[r2SCAN] AgCoZnGa (F-43m), at the lattice parameters of IrCoZnGa: mean distance to the nearest neighbour = 2.544 Å, mean distance from the Ag site to its 8 nearest neighbours = 2.544 Å
[HSE06] FeSi₂ (I4/mcm) (remark: not the ground state): volume = 12.3 Å³/atom [observed: FeSi2 (P4/mmm): volume 12.47 Å³/atom (diffraction)]